Computed values

PBE run on C3Si2 (space group R3m) finished: density = 3.113 g/cm³, mean distance to the nearest neighbour = 1.755 Å, lattice constant a = 2.792 Å, lattice constant c = 43.70 Å, mean distance from the C site to its 4 nearest neighbours = 1.707 Å
PBEsol run on LuMg₂ (space group Fd3̄m) finished: density = 5.104 g/cm³, mean distance to the nearest neighbour = 3.122 Å, lattice constant a = 8.349 Å, mean distance from the Lu site to its 16 nearest neighbours = 3.500 Å
PBE run on Sn2ZrTiO6 (space group Pmm2) finished: density = 5.630 g/cm³, mean distance to the nearest neighbour = 1.998 Å, lattice constant a = 3.995 Å, lattice constant b = 5.785 Å, lattice constant c = 6.030 Å, mean distance from the Sn site to its first shell of neighbours = 2.409 Å
PBEsol run on half-Heusler ZrNiSn (space group F4̄3m) finished: density = 7.978 g/cm³, mean distance to the nearest neighbour = 2.628 Å, lattice constant a = 6.070 Å, mean distance from the Ni site to its 8 nearest neighbours = 2.628 Å; vs lab value: density 7.81 g/cm³ (MgAgAs type, X-ray density, X-ray powder diffraction), a = 6.113 Å (high-resolution synchrotron powder diffraction)
PBEsol run on Ti3TaNb2C6 (space group P-6m2) finished: density = 7.078 g/cm³, mean distance to the nearest neighbour = 2.183 Å, lattice constant a = 5.024 Å, lattice constant c = 6.252 Å, mean distance from the Ti site to its first shell of neighbours = 2.310 Å
PBEsol run on K₂PbCdCl₆ (space group P4/mmm) finished: density = 3.215 g/cm³, mean distance to the nearest neighbour = 2.817 Å, lattice constant a = 5.444 Å, lattice constant c = 10.64 Å, mean distance from the K site to its 12 nearest neighbours = 3.829 Å
PBEsol run on Sc3Ga2N5 (space group I4/mmm) finished: density = 5.387 g/cm³, mean distance to the nearest neighbour = 2.165 Å, lattice constant a = 3.111 Å, lattice constant c = 21.94 Å, mean distance from the Ga site to its 6 nearest neighbours = 2.191 Å
r2SCAN run on PdNi₃SiGe₃ (space group Pm) finished: density = 8.017 g/cm³, mean distance to the nearest neighbour = 2.355 Å, lattice constant a = 5.400 Å, lattice constant b = 3.438 Å, lattice constant c = 5.896 Å, β of the conventional cell = 90.05 °
PBEsol run on CuTaSe₃ (space group Amm2) finished: density = 8.013 g/cm³, mean distance to the nearest neighbour = 2.460 Å, lattice constant a = 3.921 Å, lattice constant b = 8.129 Å, lattice constant c = 6.260 Å, mean distance from the Se site to its first shell of neighbours = 2.867 Å
PBE run on In3Ga2AlN6 (space group Cm) finished: density = 6.059 g/cm³, mean distance to the nearest neighbour = 2.001 Å, lattice constant a = 12.44 Å, lattice constant b = 3.369 Å, lattice constant c = 8.061 Å, β of the conventional cell = 105.1 °
PBEsol run on NaMgNdHg (space group F-43m), +1% uniaxial strain along [001] (remark: not the ground state) finished: density = 6.229 g/cm³, mean distance to the nearest neighbour = 3.238 Å, shortest distance from Nd to its first shell of neighbours = 3.238 Å, longest distance from Nd to its first shell of neighbours = 3.238 Å, mean transverse strain = -0.427 %
PBE run on TaSbO₅ (space group I4mm) finished: density = 4.791 g/cm³, mean distance to the nearest neighbour = 1.915 Å, lattice constant a = 5.337 Å, lattice constant c = 9.314 Å, mean distance from the Sb site to its 5 nearest neighbours = 1.936 Å